Computed values

Task: estimate the r2SCAN result for Sc2SnTe4 (No. 12).
Answer: shear modulus of elasticity 23 GPa and Young's modulus of elasticity 57 GPa

Q: What does r2SCAN give for Y3Co8Sn4 (No. 186) (remark: the magnetic order is undecided)?
A: The magnetization M is 0.00 μ_B/atom.
In experiments on it, the saturation moment per atom is 0.1693 μB (polycrystal, 2 K, isothermal magnetisation).

Q: What does r2SCAN give for Sr2NiSi (No. 160)?
A: The ρ is 3.57 g/cm3, the ΔE vs. competing phases is 50 meV per atom, the E_coh is 3.60 eV per atom and the density of states at the Fermi level is 0.94 per eV per atom.

Task: estimate the r2SCAN result for HfZr3N4 (R-3m).
Answer: shear modulus of elasticity 160 GPa and Young's modulus of elasticity 401 GPa

Task: estimate the DD-RSH-CAM with spin-orbit coupling result for Zn4TeS3 (No. 215).
Answer: computed band-gap energy 2.64 eV

Task: estimate the r2SCAN+U result for Cu2Zn3(PO4)4 (No. 1) (remark: the magnetic order is undecided).
Answer: magnetization M 0.00 μ_B/atom

Task: estimate the r2SCAN+U result for CuNi2SeO6 (P1).
Answer: mean atomic volume 9.8 Å3/atom

Task: estimate the PBEsol result for Sc3Sb2Se (Immm).
Answer: magnetization M 0.00 μ_B/atom

Q: What does an optimally tuned hybrid (PBE-based, with a spin-orbit correction) give for Ba6ZrO8 (No. 225)?
A: The computed energy difference ΔE_g between the smallest direct and fundamental band gaps using the optimally tuned (OT) hybrid is 0.00 eV.

Task: estimate the r2SCAN result for Ba3Si6O9N4 (No. 143).
Answer: mean atomic volume 14.1 Å3/atom

Task: estimate the ensemble Monte Carlo (on r2SCAN's valleys corrected by HSE06) result for MgMoN2 (No. 194) (remark: with couplings borrowed from higher states).
Answer: electron mobility parallel to the electric field (Monte Carlo) 270 cm²/Vs, average electron energy at 100 kV/cm 0.068 eV, electron v_avg from x = 0 to 50 nm under an applied field of 100 kV/cm 1.07 10⁷ cm/s and electron v_d (100 kV/cm) 1.12 10⁷ cm/s

Task: estimate the vdW-DF3-opt2 result for pilsenite (Bi4Te3).
Answer: E_form -0.17 eV per atom

Task: estimate the r2SCAN result for the (130) face of W3CoB3 (No. 63) (spin polarisation off).
Answer: surface formation energy 3.15 J m⁻²

Q: What does r2SCAN give for AgCuMgSiS4 (No. 7)?
A: The E_form is -0.81 eV per atom.

Task: estimate the r2SCAN result for Li2CuAs (No. 194).
Answer: plasma energy ħω_p (r2SCAN) 2.14 eV, phonon contribution to the resistivity at 77 K (Ziman formula, r2SCAN meta-GGA) 5.53 μΩ·cm, electron transport lifetime τ_tr at 300 K (Drude model, r2SCAN) 27.7 fs, temperature coefficient of the phonon-limited resistivity at 300 K in r2SCAN 0.381 % per K, r2SCAN electrical resistivity anisotropy ratio (max/min) 3.43 and electrical resistivity due to phonon scattering at 300 K in the direction of highest conductivity, calculated with r²SCAN 29.55 μΩ·cm

Q: What does r2SCAN+rVV10 give for Sr2Sn (No. 62)?
A: The lattice thermal conductivity along the most conductive direction at 300 K (BTE, r2SCAN) is 1.21 W m-1 K-1.

Q: What does r2SCAN give for LaCd2 (P6/mmm)?
A: The ρ is 7.48 g/cm3, the ΔE vs. competing phases is -40 meV per atom, the E_coh is 2.45 eV per atom and the density of states at the Fermi level is 0.72 per eV per atom.

Q: What does r2SCAN give for U2Tc (Cmmm)?
A: The maximum on-site magnetic moment is 1.33 μB, the spontaneous magnetization is 0.06 T, the abs(P(E_F)) is 9 % and the ferromagnetic stabilization energy relative to the lowest competing magnetic order is -4 meV per magnetic atom.

Task: estimate the r2SCAN result for MnP-type WP.
Answer: E_form -0.39 eV per atom

Q: What does r2SCAN give for NaAlSe2 (No. 140)?
A: The ρ is 3.75 g/cm3, the ΔE vs. competing phases is 25 meV per atom and the E_coh is 3.64 eV per atom.

Q: What does r2SCAN give for the (101) face of SrCoGa4 (No. 51) (spin polarisation off)?
A: The work function φ is 3.40 eV.

Q: What does r2SCAN give for CoNiSi (No. 62) (remark: the magnetic order is undecided)?
A: The magnetization M is 0.42 μ_B/atom.

Task: estimate the r2SCAN result for the (100) face of cubic Laves phase ZrFe2.
Answer: surface formation energy 2.50 J m⁻²

Q: What does r2SCAN give for V3Sn (No. 223)?
A: The mean atomic volume is 15.9 Å3/atom.
When it is measured, the volume is 15.23 Å³/atom (diffraction).

Q: What does r2SCAN+rVV10 give for Ba2Cd2As3 (No. 12)?
A: The computed band-gap energy is 0.33 eV.

Q: What does r2SCAN give for LaPtSi2 (No. 63)?
A: The computed band-gap energy is 0.00 eV.

Task: estimate the r2SCAN's bands fitted to HSE06's (with spin-orbit coupling) result for MgHgTe2 (I-42d) (temperature: 600, bands: hse06, carriers: electrons, doping: 19).
Answer: E_g of the adopted band structure in HSE06 with spin-orbit interaction 1.37 eV

Q: What does Boltzmann equation in the hybrid HSE06 give for spinel ZnGa2O4 (No. 227) (temperature: 300)?
A: The average lattice thermal conductivity at 300 K from the Boltzmann transport equation (HSE06) is 23.43 W m-1 K-1, the smallest eigenvalue of κ_lat (HSE06, phonon BTE, T = 300 K) is 23.43 W m-1 K-1, the max-to-min anisotropy ratio of the phonon thermal conductivity at 300 K from HSE06 BTE calculations is 1.00, the phonon ⟨Γ/ω⟩ at 300 K (HSE06, BTE) is 1.59 % and the relative coherence contribution to the lattice thermal conductivity at 300 K (BTE, HSE06) is 3.15 %.
When ZnGa2O4 (Fd-3m) is measured, the thermal conductivity is 22.1 W/(m K) (single crystal, 295 K, laser flash diffusivity).

Q: What does r2SCAN+rVV10 give for AgCd2GaTe4 (I-42m)?
A: The shear modulus of elasticity is 15 GPa and the Young's modulus of elasticity is 41 GPa.

Task: estimate the r2SCAN result for zinc-blende CdSe (F-43m).
Answer: magnetization M 0.00 μ_B/atom

Q: What does HSE06+D3 give for GeBrF3 (Cmc21)?
A: The mean atomic volume is 21.7 Å3/atom.

Q: What does r2SCAN give for the (20-1) face of Cu2GaAlTe2S2 (No. 5)?
A: The surface formation energy is 0.54 J m⁻².